CoAgAl2 (P4/mmm); PET-OMat-S (machine-learned potential); bulk modulus 115 GPa
YScN2 (P-4m2); MACE-MPA-0+D3(BJ) (machine-learned potential); bulk modulus 125 GPa
CsNaCl2 (R-3m); DFT (PBE); bulk modulus 16 GPa
PbRuO3 (Pm-3m); DFT (PBE); bulk modulus 162 GPa; vs lab value: PbRuO3 (orthorhombic perovskite Pbnm, Pnma): bulk modulus = 189.8 GPa (powder, 300 K, synchrotron XRD in diamond anvil cell)
ordered Ga0.2Al0.8P (R3m); PET-OMat-S+D3(BJ) (machine-learned potential); bulk modulus 87 GPa
antiperovskite Sr3PbO (Pm-3m); SevenNet-l3i5 (machine-learned potential); bulk modulus 33 GPa
Mg10AlBi (C2); SevenNet-0 (machine-learned potential); bulk modulus 39 GPa
Mn2CoPdSb2 (R3m); PET-OMat-S (machine-learned potential); bulk modulus 106 GPa
Y2InN3 (Immm); PET-OMat-S+D3(BJ) (machine-learned potential); bulk modulus 160 GPa
SnCd3S4 (Cmmm); SevenNet-l3i5 (machine-learned potential); bulk modulus 66 GPa
YGa3 (Pm-3m), at the lattice parameters of YAl3; PET-OMat-S (machine-learned potential); bulk modulus 65 GPa
face-centered cubic iridium; GFN1-xTB (tight binding); bulk modulus 214 GPa; vs lab value: bulk modulus = 355 GPa (fcc, 300 K)